## CrGaB2O6 (space group R-3), spins 120° spiral
LDA results
maximum site-projected spin moment: 2.663 μ_B
relative energy (ferromagnetic start = 0): 0.316 meV per Cr atom

## orthorhombic ordered Cd0.75Hg0.25S (space group Amm2, no. 38), (010) in-plane biaxial strain of -1.5%
HSE06 results
d_max from Hg to its first coordination shell: 2.613 Å
ε⊥ (normal to the (010) plane): 1.849 %

## Fe3Ir3Co8 (space group Cmmm)
r2SCAN results
calculated band gap Eg: 0.00 eV

## monoclinic Cs2CaZn2S4 (space group C2/m, no. 12), at the lattice parameters of Cs2CaCd2S4
GW (G0W0@r²SCAN) results
calculated min. direct gap: 4.014 eV

## monoclinic Ti2NbWC3 (space group Cm, no. 8), +2.4% biaxial (001) strain at constant perpendicular cell length
r2SCAN results
average nearest-neighbor distance: 2.122 Å
shortest C–X distance (X in the first shell): 2.103 Å
d_max from C to its first coordination shell: 2.238 Å

## WMo2SnSe8 (space group P3m1), on the lattice of WMo2VSe8
rVV10 results
bulk modulus B0: 66 GPa

## monoclinic Ba2Si3O8 (space group P2_1, no. 4), (001) in-plane biaxial strain of -0.75%
HSE06 results
calculated min. direct gap: 6.312 eV

## Al2Te3 (space group I41md)
PET-OMat-S (machine-learned potential) results
heat of formation: -0.44 eV/atom
experiment: Al2Te3 (phase not stated): formation enthalpy -78 kcal/mol (298 K, combustion microbomb calorimetry)

## hexagonal CaAg2 (space group P6/mmm, no. 191)
HSE03 results
D(E) averaged from about 0.2 eV below to about 0.2 eV above EF: 0.335 states/eV per atom
average Fermi velocity: 8.918 10⁵ m/s

## orthorhombic Mn5Ni (space group Amm2, no. 38)
SevenNet-0 (machine-learned potential) results
remark: without LO-TO splitting
highest Γ-point phonon frequency: 273 cm⁻¹

## BaSrNb2O6 (space group Fm-3m)
MACE-MPA-0 (machine-learned potential) results
heat of formation: -2.91 eV/atom

## fct CoPt, (001) in-plane biaxial strain of -0.75%
PBEsol+SOC results
D(E) averaged from about 0.2 eV below to about 0.2 eV above EF: 1.096 states/eV per atom
maximum site-projected spin moment: 1.759 μ_B
largest orbital moment magnitude on any atom: 0.089 μ_B
experiment: CoPt (P4/mmm): ordered moment 1.7 μB (for Co, on a powder)

## zinc-blende BP
r2SCAN results
volume: 11.6 Å^3/atom
experiment: volume 11.68 Å³/atom (diffraction)

## monoclinic AuBiO2 (space group P2_1/m, no. 11)
PBEsol+U+D3 results
volume: 17.0 Å^3/atom

## Pt3S2Te2Se2, 2D form, both in-plane lattice constants changed by +2%
PBE0@PBE results
valence band maximum below the vacuum level: 6.02 eV

## AgSnGaF6 (space group P3), +1.5% biaxial strain in the (0001) plane, other dimensions held
r²SCAN+rVV10 results
average nearest-neighbor distance: 2.030 Å
shortest Sn–X distance (X in the first shell): 2.367 Å
d_max from Sn to its first coordination shell: 2.482 Å